DFT results

PBE+D3(BJ) gives TiSnS3Se (P3m1) an atomic volume of 21.2 Å^3/atom.
PBEsol gives NiAs-type TiSb an atomic volume of 21.3 Å^3/atom. Measurements on it find a volume of 22.91 Å³/atom (diffraction).